Q: What does PBE give for K1 O6 Sc1 Sn2 (space group #25) (+0.75% isotropic strain within the (010) plane) (remark: doubtful)?
A: The hole mass (harmonic mean over directions) is 3.247 m_e.

Task: estimate the HSE06@PBE result for Ba1 O6 Sr1 Zr2 (space group #25) (+2.4% uniaxial deformation along [001]).
Answer: calculated band gap 5.33 eV

Q: What does PBE give for TiMoSi2 (space group Pmc21)?
A: The lattice constant a is 3.905 Å, the lattice constant b is 4.879 Å, the lattice constant c is 6.105 Å, the density is 5.710 g/cm³, the mean distance to the nearest neighbour is 2.499 Å and the shortest distance from Ti to its first shell of neighbours is 2.528 Å.

Task: estimate the PBEsol+D3(BJ) result for Cl1 Mg2 P1 (space group #160) (remark: doubtful: the gap is so narrow that the bands may be inverted).
Answer: hole mass (harmonic mean over directions) 0.320 m_e

Q: What does PBEsol give for Cr3 Li2 O8 Te1 (space group #166)?
A: The lattice constant a is 5.872 Å, the lattice constant c is 15.16 Å, the density is 4.683 g/cm³, the mean distance to the nearest neighbour is 1.991 Å, the shortest distance from O to its first shell of neighbours is 1.980 Å and the longest distance from O to its first shell of neighbours is 2.104 Å.

Q: What does PBEsol give for Co4 Fe2 In1 Pb1 (space group #166)?
A: The net moment is 1.39 μB per atom.

Q: What does PBEsol give for face-centered cubic Mo?
A: The volume is 15.5 Å³ per atom.
As measured, Mo (Im-3m) has a volume of 15.57 Å³/atom (diffraction).

Q: What does PBEsol give for ordered Hf0.25Zr0.75O2 (space group #38) (uniaxial [100] strain of +1.5%, laterally clamped)?
A: The mean electron mass is 0.78 electron masses.

Task: estimate the PBE result for Nb1 O5 W1 (space group #38) (+2.4% isotropic strain within the (001) plane).
Answer: density of states within about 0.2 eV of the Fermi level 0.492 states/eV per atom, energy relative to the unstrained cell 22.16 meV/atom and mean in-plane stress, positive in tension 10.36 GPa

Task: estimate the PBEsol result for Ca1 Ge2 Hf1 Mg1 (space group #65) (-2% isotropic strain within the (001) plane).
Answer: volume 19.8 Å³ per atom

Task: estimate the r2SCAN+rVV10 result for Pt1 Se1 Te1 (space group #156).
Answer: volume 22.7 Å³ per atom

Q: What does PBE give for Gd2 O3 (space group #164) (with the lattice vectors of La2O3)?
A: The net moment is 2.80 μB per atom.

Task: estimate the LDA result for Mn1 Sb2 Si1 (space group #156) (+1.5% isotropic strain within the (0001) plane).
Answer: density of states within about 0.2 eV of the Fermi level 0.571 states/eV per atom, mean Fermi velocity 3.597 10⁵ m/s, spin polarisation near the Fermi level -41.62 %, largest spin moment on one atom 3.166 μB, energy relative to the unstrained cell 2.186 meV/atom and mean in-plane stress, positive in tension 0.913 GPa

Task: estimate the rev-vdW-DF2 result for Mo1 Re1 S8 W2 (space group #6).
Answer: energy of formation -0.82 eV per atom

Q: What does SevenNet-0 (machine-learned potential) give for alpha-Zr (space group P63/mmc)?
A: The volume is 23.5 Å³ per atom.
In experiments on it, the volume is 23.28 Å³/atom (diffraction).

Task: estimate the PBEsol result for Cu1 Fe1 Ni4 S8 (space group #216).
Answer: energy of formation -0.43 eV per atom

Task: estimate the PBE result for Ba2 O9 Sr1 Ti3 (space group #65) (-1.2% uniaxial deformation along [010]).
Answer: energy relative to the unstrained cell 1.575 meV/atom and uniaxial stress, positive in tension -3.306 GPa

Q: What does LDA give for ZnHg4S5 (space group I-4m2)?
A: The calculated band gap is 0.00 eV.

Q: What does PBEsol give for MgAl2HfO6 (space group Pmma) (Pmma order with 67% unlike pairs)?
A: The hole mass (harmonic mean over directions) is 1.186 m_e.

Q: What does PBE give for NbRu2Al (space group P4/mmm) (+1.2% uniaxial strain along [100])?
A: The density of states within about 0.2 eV of the Fermi level is 0.313 states/eV per atom, the energy relative to the unstrained cell is 1.778 meV/atom and the uniaxial stress, positive in tension is 3.402 GPa.

Q: What does PBEsol give for WAu (space group Pm-3m)?
A: The energy of formation is 0.77 eV per atom.

Q: What does LDA give for O1 Zr3 (space group #155) (-3% uniaxial deformation along [11-20])?
A: The lattice constant a is 5.565 Å, the lattice constant c is 30.89 Å, the density is 7.132 g/cm³, the mean distance to the nearest neighbour is 2.209 Å, the shortest distance from Zr to its first shell of neighbours is 2.195 Å and the longest distance from Zr to its first shell of neighbours is 2.256 Å.

Q: What does PBE give for anti-Ruddlesden-Popper Sr4P2O (space group #139) (+3% isotropic strain within the (001) plane)?
A: The hole mass (harmonic mean over directions) is 0.521 m_e, the energy relative to the unstrained cell is 15.30 meV/atom and the mean in-plane stress, positive in tension is 2.920 GPa.

Q: What does PBEsol give for Al3 As3 In1 P1 (space group #6) (-2.4% uniaxial deformation along [001])?
A: The mean electron mass is 0.27 electron masses.